Computed values

vaesite (NiS2) was studied in RPBE, where its atomic volume equals 16 Å³ per atom. Experimentally, NiS2 (Pa-3) has a volume of 15.24 Å³/atom (135 K, diffraction).
DyFeO3 (Pnma) was studied in PBE+U, where its atomic volume equals 12 Å³ per atom. In the lab, it shows a volume of 11.31 Å³/atom (293 K, diffraction).
orthorhombic OsB2 (Pmmn) was studied in DFT-HSE06, where its atomic volume equals 9 Å³ per atom. Measurements on it find a volume of 9.18 Å³/atom (diffraction).
alpha-Zn3P2 was studied in PBE+D3, where its atomic volume equals 18 Å³ per atom. Experimentally, it has a volume of 18.59 Å³/atom (diffraction).
Within AM05, LiAlO2 (P41212) is found to have an atomic volume of 11 Å³ per atom. Measurements on LiAlO2 (P41212) find a volume of 10.52 Å³/atom (diffraction).
Within r2SCAN+rVV10, vysotskite (PdS) (P42/m) is found to have an atomic volume of 17 Å³ per atom. As measured, it has a volume of 17.07 Å³/atom (diffraction).
Within MS2, sulvanite Cu3NbS4 (P-43m) is found to have an atomic volume of 20 Å³ per atom. As measured, it has a volume of 20.80 Å³/atom (294 K, diffraction).
Within DFT-r2SCAN, 1T-PtS2 is found to have an atomic volume of 20 Å³ per atom. When it is measured, the volume is 18.26 Å³/atom (diffraction).
Within B3LYP, Fe2P-type Pt2Ge (P-62m) is found to have an atomic volume of 16 Å³ per atom.
zinc-blende MgS was studied in revTPSS, where its atomic volume equals 23 Å³ per atom. Measurements on MgS (Fm-3m) find a volume of 17.61 Å³/atom (diffraction).
Within rev-vdW-DF2, monoclinic V6O13 (C2/m, monoclinic) is found to have an atomic volume of 11 Å³ per atom. In the lab, it shows a volume of 11.49 Å³/atom (diffraction).
cubic GdPd3 (Pm-3m, cubic) was studied in BLYP, where its atomic volume equals 19 Å³ per atom. In experiments on it, the volume is 16.98 Å³/atom (diffraction).
Within PBEsol, at 300 K with vibrations, on the crystal relaxed again in that, hexagonal W5B21 (P6_3/m, hexagonal) is found to have an atomic volume of 9 Å³ per atom.
Within PBE+D3, orthorhombic Rb(H2SeO3)(HSeO3) (P2_12_12_1, orthorhombic) is found to have an atomic volume of 14 Å³ per atom. In the lab, Rb(H2SeO3)(HSeO3) (P212121) shows a volume of 13.84 Å³/atom (diffraction).
Within r2SCAN0, tetragonal SrFe2As2 (I4/mmm, tetragonal) is found to have an atomic volume of 21 Å³ per atom. As measured, SrFe2As2 (I4/mmm) has a volume of 19.04 Å³/atom (diffraction).
Within r2SCANh, zinc-blende MnS is found to have an atomic volume of 22 Å³ per atom. In the lab, MnS (F-43m) shows a volume of 21.95 Å³/atom (diffraction).
Within MS2, monoclinic CaTiSiO5 (C2/c, monoclinic) is found to have an atomic volume of 12 Å³ per atom. When it is measured, the volume is 11.43 Å³/atom (diffraction).
calomel (HgCl) was studied in BLYP, where its atomic volume equals 36 Å³ per atom. When it is measured, the volume is 27.35 Å³/atom (diffraction).
orthorhombic Ag2PdO2 (Immm, orthorhombic) was studied in DFT-r2SCAN, where its atomic volume equals 14 Å³ per atom. Experimentally, it has a volume of 13.56 Å³/atom (diffraction).
MoOCl2 (C2/m) was studied in DFT-HSE06, where its atomic volume equals 22 Å³ per atom.
Within DFT (LDA), SbO2 (Pna21) is found to have an atomic volume of 13 Å³ per atom. In experiments on it, the volume is 12.83 Å³/atom (diffraction).
rock-salt LiBr was studied in HSEsol, where its atomic volume equals 20 Å³ per atom. Experiment gives it a volume of 20.81 Å³/atom (diffraction).
cubic ZnTe (F-43m, cubic) was studied in MS2, where its atomic volume equals 28 Å³ per atom. Experiment gives ZnTe (F-43m) a volume of 28.08 Å³/atom (diffraction).
TmAu3 (Pmmn) was studied in PBE+D3, where its atomic volume equals 19 Å³ per atom. In experiments on TmAu3 (Pmmn), the volume is 18.83 Å³/atom (diffraction).